First-principles data

| Formula | Space group | Case | Functional | Remark | Result | experimental value |
|---|---|---|---|---|---|---|
| monoclinic SiGe$_{3}$ | Cc, monoclinic | - | DFT-PBE | - | electronic DOS in a window of about ±0.4 eV centered on the Fermi energy 0.183 states/eV per atom; mixing energy relative to Si and Ge in the Ia-3 structure 18.80 meV atom⁻¹ | - |
| orthorhombic SnGeO$_{4}$ | Cmmm, orthorhombic | Sb dopant on a Ge site, 1 out of 4 | DFT-PBE | doubtful | substitutional energy 0.94 eV | - |
| orthorhombic Zr$_{2}$CoFeIn | Cmmm, orthorhombic | - | PET-OMat-S (machine-learned potential) | - | ΔE$_{f}$ -0.28 eV per atom | - |
| tetragonal chromium monoboride(110) surface | I4$_{1}$/amd, tetragonal | film thickness 5.1 Å | DFT-r2SCAN | - | mean NN distance 1.925 Å; height difference between the highest and lowest nuclei in the film 4.142 Å; shortest interatomic distance 1.731 Å | - |
| monoclinic Ru$_{5}$Rh$_{2}$(100) surface | C2/m, monoclinic | film thickness 4.4 Å | PET-OMat-S (machine-learned potential) | - | specific surface energy 2.58 J m-2 | - |
| tetragonal BaSrSi$_{4}$ | I-4m2, tetragonal | - | PET-OMAD-S (machine-learned potential) | - | cell volume per atom 23.4 Å³ per atom | - |
| rutile ruthenium dioxide(100) surface | - | film thickness 11.2 Å | DFT-PBEsol | - | specific surface energy 1.67 J m-2 | - |
| rhombohedral Sn$_{2}$GeSi$_{5}$ | R3m, rhombohedral | P dopant on a Si site (next to 4 Si), 1 out of 20 | PET-OMat-S (machine-learned potential) | - | substitutional energy 0.33 eV | - |
| CeFeCoGe2 | I-4m2 | (100) surface, 4.0 Å film | DFT-PBEsol | doubtful | specific surface energy 1.53 J m-2 | - |
| rhombohedral HfSi$_{2}$N$_{4}$ | R3m, rhombohedral | - | PET-OMAD-S (machine-learned potential) | - | cell volume per atom 10.0 Å³ per atom | - |
| trigonal ScInAl$_{2}$O$_{6}$ | P-3m1, trigonal | Cl dopant on an O site (site 2 of 3), 1 out of 24 | BLYP | - | computed largest spacing between adjacent energy levels near the Fermi level 2.191 eV; computed occupied-unoccupied gap 0.000 eV | - |
| rhombohedral SnGe | R-3m, rhombohedral | - | revPBE | - | electronic DOS in a window of about ±0.4 eV centered on the Fermi energy 0.061 states/eV per atom | - |
| α-molybdenum ditelluride | - | atomically thin sheet, 1-layer | HSE06@PBE | - | electron affinity 3.32 eV | MoTe2 (P63/mmc): electron affinity 4.14 eV (film, 5.6 nm, UPS valence edge combined with the Tauc gap) |
| rhombohedral RbNaF$_{2}$ | R-3m, rhombohedral | neutral F vacancy, 28 atoms per supercell | DFT-r2SCAN | - | net magnetic moment of the simulation cell (spin only) 1.001 μ_B; maximum local spin moment 0.028 μ_B | - |
| tetragonal HfZrSe$_{4}$(100) surface | I-4m2, tetragonal | film thickness 5.3 Å | DFT-PBE | - | VBM depth below vacuum 5.79 eV | - |
| Ba2TaZrO6 | P4/mmm | neutral Ba vacancy, 30-atom cell | DFT-PBEsol | - | average nearest-neighbor outward relaxation at the defect site 0.074 Å; maximum change in position of a host atom 0.138 Å | - |
| m-gallium telluride | - | atomically thin sheet, 2-layer-thick film | PBE+D4 | doubtful: the k-mesh, or the interpolation on it, may be too coarse | VBM depth below vacuum 4.41 eV | GaTe (C2/m): ionisation energy 4.95 eV |
| orthorhombic palladium monogermanide(001) surface | - | film thickness 9.3 Å | DFT-r2SCAN | - | electronic DOS in a window of about ±0.2 eV centered on the Fermi energy 0.469 states/eV per atom | - |
| tetragonal Ca$_{2}$FeO$_{3}$Cl | P4/nmm, tetragonal | atomically thin sheet, 2-layer-thick film | optB88-vdW | - | work function Φ 4.99 eV | - |
| orthorhombic MgZnO$_{2}$ | Cmmm, orthorhombic | - | DFT-PBE | - | computed E$_{g}$^dir 2.167 eV | MgZnO2 (alloy, P63mc): band gap 4.5 eV (film) |
| cubic zinc telluride (ZnTe) | F-43m, cubic | (110) face, film thickness 13.0 Å | DFT-PBE | - | electron affinity 3.32 eV | ZnTe (zincblende, F-43m): electron affinity 3.53 eV |
| orthorhombic TaNbAsP(100) surface | Imm2, orthorhombic | film thickness 8.4 Å | PET-OMat-S (machine-learned potential) | - | specific surface energy 2.34 J m-2 | - |
| rhombohedral Pb$_{2}$Pd$_{3}$As | R-3m, rhombohedral | - | r2SCAN+rVV10 | - | electronic DOS in a window of about ±0.4 eV centered on the Fermi energy 0.339 states/eV per atom | - |
| WMoTe$_{2}$S$_{2}$ | - | atomically thin sheet | optB88-vdW | - | work function Φ 5.01 eV | - |